We ran r2SCAN meta-GGA on an As-for-In substitution in chalcopyrite CuInS₂ (1 of 8 replaced) and found that its cell parameter a is 5.530 Å, its cell parameter along the c axis is 11.10 Å, its average distance from the dopant site to its 4 nearest neighbors is 2.510 Å and its relative change in volume per atom is -0.044 %. We ran DFT (PBEsol) on a neutral Ge vacancy defect (site 2 of 3) in AuGe₄Pt₃Sr₂ (P-4m2) (relative to the pure elements, supercell of 30 atoms) and found that its E_form is 1.56 eV. We ran HSE12s on an As-for-S substitution (site 1 of 3) in wurtzite-stannite CdCu₂S₄Si (1 of 16 replaced) and found that its computed largest energy gap near the Fermi level is 1.440 eV, its computed E_LUMO − E_HOMO is 0.696 eV, its total spin moment per cell is 1 μB and its max. atomic spin moment m_s is 0.240 μB. Experimentally, undoped CdCu2S4Si (wurtz-stannite, Pmn21) has a band gap of 2.45 eV (300 K, indirect). We ran HSE06 hybrid DFT on a (001) slab of Pd₈Pt₂Rh (C2/m) (17.7-Å-thick slab) and found that its WF is 4.98 eV. We ran DFT (PBEsol) on a (010) slab of Ag₂Se₃Si (P2₁/c) (3.4-Å-thick slab) and found that its electron affinity χ is 3.69 eV. When AsBi₂In₆Ti₁₅ (Fmmm) is calculated with DFT (PBEsol), the density of electronic states g(E) within roughly 0.4 eV on either side of the Fermi level is 0.916 states/eV per atom, the G_Hill is 57.03 GPa, the E_Hill is 146.9 GPa, the highest phonon frequency at q = 0 for the cell used in the calculation is 265.9 cm^-1, the alloy formation enthalpy from the I4/mmm parent compounds Ti₅In₂Bi and Ti₅In₂As is 7.171 meV per atom and the Poisson's ratio from the Hill-averaged bulk and shear moduli is 0.288. We ran PBEsol+DMFT on CaF₆Mn (P312) and found that its largest local d moment surviving at long times in the paramagnet is 2.950 μB and its highest instantaneous on-site magnetic moment of the d electrons is 3.100 μB. We ran HSE06 hybrid DFT on the (10-11) surface of KTaO3 (R-3) (13.6 Å film) and found that its computed E_g^dir is 5.805 eV. Measurements on bulk KTaO3 (Pm-3m) find a smallest direct gap of 4.35 eV (single crystal, spectroscopic ellipsometry). When a (11-20) slab of Ca₂CuNi₃Si₂ (P3m1) (9.9-Å-thick slab) is calculated with PET-OMat-S (machine-learned potential), the surface energy σ is 1.31 J/m². We ran HSE06 hybrid DFT on the (11-20) surface of Pt2PdNi3 (P3m1) (6.7 Å film) (remark: doubtful: it includes the strain energy of another functional's geometry) and found that its surface energy σ is 1.78 J/m². We ran DFT (PBEsol) on SrAg2Al2 (P4/nmm) and found that its wavenumber of the lowest-lying optical phonon at the Brillouin zone centre (negative if imaginary) is 56.44 cm^-1. When a neutral Ca vacancy defect in CaLa₂Zn₃ (P4/mmm) (relative to the pure elements, supercell of 24 atoms) is calculated with DFT (PBEsol), the E_form is 2.07 eV. We ran DFT (PBEsol) on neutral interstitial H in AgCa₂In₅ (I4/mmm) (relative to the pure elements, supercell of 32 atoms) (remark: doubtful: a reported test of magnetic order or of stability may not show what is said of it) and found that its E_form is 0.10 eV. We ran r2SCAN meta-GGA on a (10-10) slab of AgAlSc₄Zn₂ (R-3m) (5.5-Å-thick slab) and found that its WF is 3.25 eV. When a neutral Ir-on-Al antisite (8-fold site) in Al₄IrNiRu₂ (R-3m) (32-site supercell) is calculated with r2SCAN meta-GGA, the density of electronic states g(E) within roughly 0.4 eV on either side of the Fermi level is 0.319 states/eV per atom. We ran DFT-LDA on a Li-for-Si substitution in O₂Si (I-42d) (25% Li substitution) and found that its total spin moment per cell is 3 μB and its max. atomic spin moment m_s is 0.426 μB. When a (100) slab of Ge₂Si (C2) (8.3-Å-thick slab passivated with hydrogen) is calculated with r2SCAN meta-GGA (remark: doubtful: the cell isn't fully relaxed), the ionization energy is 5.29 eV. When HgPoSe₂ (C2/m) is calculated with MGGAC, the hole effective mass m_h* harmonically averaged over directions is 0.586 m0. When CaNi₂O₈P₂ (R-3) is calculated with SCAN+rVV10, the max. atomic spin moment m_s is 1.700 μB. When a S-for-N substitution (next to 3 Hf and 3 Zr) in Hf₂N₅VZr₂ (R-3m) (1 of 20 replaced) is calculated with MACE-MPA-0 (machine-learned potential), the substitution energy is 2.15 eV. When a neutral Ga vacancy (site 1 of 2) in InGa2AlAs4 (I-4) (32-atom cell, from the pure elements) is calculated with DFT (PBEsol), the E_form is 3.32 eV. When neutral interstitial S in CdS₃Zn₂ (R3m) (24-site supercell) is calculated with M06, the computed largest energy gap near the Fermi level is 2.884 eV and the computed E_LUMO − E_HOMO is 2.884 eV. We ran r²SCAN+rVV10 on a (11-20) slab of AuHfIn (P-6m2) (4.7-Å-thick slab) (remark: doubtful) and found that its density of electronic states g(E) within roughly 0.2 eV on either side of the Fermi level is 0.912 states/eV per atom. When neutral interstitial H in AlCuGa₄O₈ (F-43m) (relative to the pure elements, supercell of 28 atoms) is calculated with HSE06 hybrid DFT (remark: doubtful: it includes the strain energy of another functional's geometry), the E_form is 2.19 eV. When the (010) surface of Ga4N3As (Cm) (5.0 Å film) is calculated with DFT-LDA, the computed E_g^dir is 0.869 eV. We ran MS0 on a free-standing 2D crystal of Cl₆Cu₂Mo (R3) (layer number N = 1) (remark: doubtful: it includes the strain energy of another functional's geometry) and found that its ΔE_f is -0.70 eV atom⁻¹. When BiInMg₂ (Pmmn) is calculated with r2SCAN meta-GGA, the ΔE_f is -0.06 eV atom⁻¹. When a neutral Mo vacancy in Mo3Ni (Pm-3n) (32-atom cell) is calculated with HSEsol, the density of electronic states g(E) within roughly 0.4 eV on either side of the Fermi level is 0.762 states/eV per atom. When a (100) slab of Ta₈W (I4/mmm) (19.6-Å-thick slab) is calculated with EAM (force field), the surface energy σ is 2.38 J/m². When Heusler HfNi2Al (Fm-3m) is calculated with CHGNet 0.3.0 (machine-learned potential), the V/N is 14.0 Å³ per atom. When a (100) thin film of BaBiCdF (~9 Å thick, indexed on the ordered crystal's axes) is calculated with r2SCAN meta-GGA, the ionization energy is 2.94 eV. We ran r²SCAN+SOC on a (110) slab of AgCuScY (P4mm) (11.9-Å-thick slab) and found that its WF is 3.39 eV.